omeiite (OsAs2) [Pnnm] was studied in HSEsol, where its calculated smallest direct gap equals 1.62 eV.

In the lab, AuSe (C2/m) shows a = 8.355, b = 3.663, c = 6.262 Å (X-ray diffraction, on the paper's own axes). AuSe [C2/m] was studied in DFT-PBEsol, where its cell length a equals 7.832 Å, its cell parameter along the b axis equals 3.734 Å, its length of lattice vector c equals 6.451 Å and its lattice angle β equals 109.58 °.

As measured, CuBr (F-43m) has a band gap of 3.1 eV (zincblende, low-temperature data where available). Within PBEsol-1/2, gamma-CuBr [F-43m] (on the r2SCAN structure) is found to have a calculated smallest direct gap of 2.33 eV.

Measurements on CdFe2O4 (Fd-3m) find a formation enthalpy of -1.584 eV/atom. Within r2SCAN+rVV10, spinel CdFe2O4 [Fd-3m] is found to have a formation enthalpy of -1.56 eV per atom.

Experimentally, GdScO3 (Pnma) has a = 5.742, b = 7.926, c = 5.482 Å (diffraction, on the paper's own axes). Within DFT-PBEsol, GdScO3 [Pnma] is found to have a cell length a of 5.717 Å, a cell parameter along the b axis of 7.899 Å and a length of lattice vector c of 5.446 Å.

Experimentally, FeF2 (amorphous) has a saturation moment per atom of 1.3 μB (film, approximate; saturated at high field, below 21 K, magnetization). Within DFT-PBE, rutile FeF$_2$ (remark: in its own antiferromagnetic order) is found to have a magnetic moment per atom of 0.00 μB/atom.

Experimentally, GaCuSe2 (I-42d) has a band gap of 1.68 eV (chalcopyrite, 300 K). chalcopyrite GaCuSe$_2$ was studied in B3LYP, where its calculated smallest direct gap equals 1.35 eV.

In experiments on Be (P63/mmc), a = 2.27, c = 3.59 Å (hexagonal). Be [P6$_3$/mmc] was studied in r2SCANh, where its cell length a equals 2.265 Å and its length of lattice vector c equals 3.557 Å.

As measured, ZrCuRbS3 (Cmcm) has a = 3.76 Å (single crystal, 293 K, single-crystal X-ray diffraction, on the paper's own axes). ZrCuRbS$_3$ [Cmcm] was studied in r2SCANh, where its cell length a equals 3.767 Å, its cell parameter along the b axis equals 14.723 Å and its length of lattice vector c equals 9.822 Å.

In experiments on K (Im-3m), the longitudinal speed of sound is 2600 m/s, or 2.6 km/s, the transverse speed of sound is 1230 m/s, or 1.23 km/s (bcc) and the Debye temperature is 91.1 K (referred to 0 K). Within r2SCAN+rVV10, body-centered cubic K is found to have a longitudinal sound speed c$_l$ of 2.48 km/s, a transverse sound velocity v$_t$ of 1.23 km/s and a Debye temperature T$_D$ of 92.5 K.

Within DFT (r2SCAN), Pb3Bi2S6 [Cmcm] is found to have a C$_{33}$ of 87.2 GPa, a C$_{44}$ of 6.1 GPa and a C$_{66}$ of 33.9 GPa.

beta-AuTi$_3$ was studied in DFT (r2SCAN), where its cohesive energy per atom equals 4.73 eV per atom.

Within r2SCAN+rVV10, In$_5$RhCe [P4/mmm] is found to have a formation enthalpy of -0.56 eV per atom.

Experiment gives Bi12GeO20 (I23) a shear modulus of 34.95 GPa (cubic, single crystal, 295 K, Hill average of single-crystal constants, adiabatic, resonance), a Young's modulus of 82 GPa, a Poisson's ratio of 0.216 (cubic, single crystal, 295 K, Hill average of single-crystal constants, adiabatic, resonance), a C11 of 128 GPa (point group 23, single crystal) and a C12 of 30.5 GPa (single crystal, constant electric field). Within vdW-DF2, sillenite-type Bi$_{12}$GeO$_{20}$ is found to have an isotropic modulus of rigidity of 26.6 GPa, an orientation-averaged Young's modulus of 67.5 GPa, an isotropic Poisson's ratio of 0.269, a C$_{11}$ of 99.4 GPa, a C$_{12}$ of 23.2 GPa and a C$_{13}$ of 23.2 GPa.

Within LAK, CeRh3 [Pm-3m] is found to have a formation enthalpy of -0.62 eV per atom.

antifluorite K$_2$Se [Fm$\bar{3}$m] (on the r2SCAN+rVV10 structure) was studied in HSE06 with spin-orbit coupling, where its calculated band gap equals 2.96 eV.